First-principles data

Within the study of a defect (r2SCAN, against HSE06's band edges), interstitial H in AgCuHgGeTe4 (space group I-4) is found to have a defect's formation energy in mid-gap, under the growth that favours it of 1.40 eV.
The (111) surface of CeMoN2 (space group Pnma) was studied in r²SCAN, where its surface energy equals 1.74 J/m2.
Within r2SCAN+rVV10, La<sub>5</sub>Pb<sub>2</sub>Sb (space group Pbam, #55) is found to have a shear modulus of 23 GPa and a Young's modulus of 60 GPa.
Within LDA, the (010) surface of Sc4HfN5 (space group Immm) is found to have a work function of 2.87 eV.
Ag<sub>2</sub>SiS<sub>3</sub> (space group P2<sub>1</sub>/c, #14) was studied in evGW0 from r2SCAN, where its least direct gap by evGW0 equals 3.04 eV.
Cd4Te3Se (space group Pmm2) was studied in G₀W₀@r2SCAN (with r2SCAN's spin-orbit coupling added), where its computed excess of the least direct gap over the band gap by G0W0 with spin-orbit coupling equals 0.00 eV.
Ag<sub>2</sub>GeTeS<sub>2</sub> (space group Cc, #9) was studied in an optimally tuned hybrid (PBE-based), where its tuned share of exact exchange at short range equals 30.7 % and its spread of the Wannier function that it's tuned on equals 2.93 Å².
Within G0W0 with spin-orbit coupling, Li2SrTa2O7 (space group I4/mmm) is found to have a computed band gap of 4.24 eV. Measurements on it find a band gap of 3.9 eV (powder, diffuse reflectance).
Within r2SCAN+rVV10, a (21-30)-oriented Zr<sub>5</sub>CuSb<sub>3</sub> surface (space group P6<sub>3</sub>/mcm, #193) is found to have a work function of 4.06 eV.
Within r²SCAN, AgTi<sub>2</sub>(PO<sub>4</sub>)<sub>3</sub> (space group R-3c, #167) is found to have a density of 3.49 g/cm³, an energy above competing phases of -30 meV/atom and a cohesive energy of 5.72 eV/atom.
Within r²SCAN, Ni<sub>5</sub>Cu<sub>7</sub> (space group P-3m1, #164) is found to have a volume of 11.0 Å³/atom.
a (010)-oriented Cs<sub>2</sub>PbO<sub>2</sub> surface (space group P-1, #2) was studied in r2SCAN+rVV10, where its surface energy equals 0.29 J/m2.
Within r²SCAN, a (010)-oriented SrNiAl<sub>2</sub> surface (space group Cmcm, #63) (no spin) is found to have a surface energy of 0.82 J/m2.
The (101) surface of SrInBi2 (space group P4/nmm) was studied in RPBE (remark: on (101), C next to Sr, O to In and Sr), where its energy of CO2's fragments side by side in RPBE equals 0.55 eV.
Within HSE06, CaV<sub>2</sub>O<sub>5</sub> (space group Pmmn, #59) is found to have a largest atomic moment of 0.70 μB, a magnetisation of 0.00 T and a lead of parallel spins over the best other order of -12 meV per magnetic atom.
Within r²SCAN, Ag<sub>7</sub>PbCr<sub>8</sub>Zr<sub>8</sub>S<sub>32</sub> (space group Fmm2, #42) is found to have a volume of 20.9 Å³/atom.
Within PBEsol, the (10-14) surface of geikielite (MgTiO3) (space group R-3) is found to have a surface energy of 1.06 J/m2.
SrCd<sub>3</sub>O<sub>4</sub> (space group Cmmm, #65) was studied in HSE06, where its net magnetic moment equals 0.00 μB/atom.
Within HSE06, TaO2 (space group I41/a) (no spin) is found to have a formation energy of -2.70 eV/atom.
Within r²SCAN, a (104)-oriented Hf<sub>3</sub>TaRu<sub>4</sub> surface (space group P4/mmm, #123) is found to have a surface energy of 2.34 J/m2.
ErGaF<sub>6</sub> (space group Fm-3m, #225) was studied in r2SCAN+rVV10, where its density equals 4.50 g/cm³ and its energy above competing phases equals 80 meV/atom.
O in an interstitial position (O<sub>i</sub>) in Sc<sub>3</sub>ZrN<sub>3</sub> (space group I-43m, #217) was studied in r²SCAN (remark: with one N atom pushed out of its site), where its volume that one added O atom takes up equals -2.4 Å³.
Within r²SCAN, Ba<sub>2</sub>CuZr<sub>3</sub>F<sub>20</sub> (space group P1, #1) (remark: the magnetic order is undecided) is found to have a largest atomic moment of 1.22 μB, a magnetisation of 0.09 T and a lead of parallel spins over the best other order of 0.0 meV per magnetic atom.
Within r²SCAN, Bi<sub>3</sub>Ga<sub>5</sub>O<sub>12</sub> (space group Ia-3d, #230) is found to have a density of 7.88 g/cm³, an energy above competing phases of 25 meV/atom and a cohesive energy of 4.54 eV/atom.
Pb<sub>2</sub>ZrTiO<sub>6</sub> (space group P4mm, #99) was studied in r²SCAN, where its computed band gap equals 2.80 eV.
GdSeI (space group Pmmn, #59) was studied in r²SCAN, where its net magnetic moment equals 0.00 μB/atom.
LaV<sub>3</sub>O<sub>9</sub> (space group P2<sub>1</sub>/m, #11) was studied in r²SCAN, where its depth of the self-trapped electron's level equals 1.34 eV, its electron self-trapping energy equals 0.50 eV and its depth of the level of an electron self-trapped on V equals 1.34 eV.
Within r²SCAN, a (111)-oriented Sc<sub>3</sub>Tl surface (space group Pm-3m, #221) (remark: on (111), next to Sc) is found to have a barrier to splitting adsorbed NH3 in r2SCAN of 0.45 eV and an energy of NH3's fragments side by side in r2SCAN of -3.23 eV.
NiAl<sub>2</sub> (space group Fm-3m, #225) was studied in r²SCAN, where its volume equals 14.9 Å³/atom.
Within r²SCAN, Sc<sub>2</sub>Mg (space group Cmcm, #63) is found to have a shear modulus of 26 GPa and a Young's modulus of 67 GPa.
Within the study of a defect in HSE06 (with r2SCAN's lattice and size correction), V on Sr's site in BaSr3Ti4O12 (space group I4mm) is found to have a defect's donor level by HSE06, below the conduction-band bottom of 0.78 eV and a defect's deepest level by HSE06, from the nearer band edge of 1.67 eV.
Within r²SCAN, VRh18Zn10B8 (space group P4/mbm) is found to have a formation energy of -0.46 eV/atom.